BaSc2(P2O7)2 in P-1 by r²SCAN -> mean Bader charge on barium atoms 1.73 e, mean Bader charge on scandium atoms 2.22 e, mean Bader charge on phosphorus atoms 3.89 e, mean Bader charge on oxygen atoms -1.55 e
CuGeSbO<sub>5</sub> in C2/c, #15 by r²SCAN -> ΔH<sub>f</sub> -1.36 eV/atom
YInF<sub>6</sub> in Fm-3m, #225 by r²SCAN -> electron density-of-states effective mass 0.67 m0, effective conduction band density of states (300 K) 1.4e+19 cm^-3, CB1–CB2 separation 2.54 eV, effective mass of holes 4.7 m0, hole density-of-states effective mass 19 m0, effective valence band density of states (300 K) 2.1e+21 cm^-3
TaPt<sub>12</sub>Sn<sub>3</sub> in P4/mmm, #123 by r²SCAN -> ΔH<sub>f</sub> -0.48 eV/atom
OsOF<sub>5</sub> in Pna2<sub>1</sub>, #33 by r²SCAN+rVV10 -> spontaneous magnetization 0.13 T
TiSe in P-6m2, #187 by r²SCAN -> V/N 17.1 Å³ per atom; vs measured: TiSe (P63/mmc): volume = 17.06 Å³/atom (diffraction)
V<sub>5</sub>Au in Cmmm, #65 by r²SCAN -> largest magnetic moment from the spin density integrated over an atomic sphere 1.31 Bohr magnetons
Y<sub>5</sub>O<sub>4</sub>(TeO<sub>3</sub>)<sub>2</sub>Br<sub>3</sub> in C2/m, #12 by r²SCAN -> hole effective mass along [010] 2.3 m0, hole effective mass at 13° from the a axis 5.1 m0, effective mass of holes at 13° to the ab-plane normal 6.5 m0
ScIrAl in P-62m, #189 by r²SCAN -> D(E<sub>F</sub>) 0.63 per eV per atom
ScPaMoO6 in P-31c by r²SCAN -> V/N 12.8 Å³ per atom
Rb2NdBiS4 in P2/m by r²SCAN+rVV10 shifted to the HSE06 gap (remark: 4f levels left out) -> direct-transition absorption onset at α = 1 × 10⁴ cm⁻¹ 3.05 eV, theoretical absorption onset relative to the band gap 0.35 eV, direct-transition absorption onset at α = 10 × 10⁴ cm⁻¹ 3.60 eV, direct contribution to the absorption coefficient at 589 nm 0.00 per μm, ideal solar conversion efficiency of a 0.5 micron thick PV cell without phonon-assisted absorption 3.8 %
Y2AgGe2 in C2/m by r²SCAN -> (ρλ)_max (worst transport axis) 38.8 ×10⁻¹⁶ Ω m², current spin polarization 18 %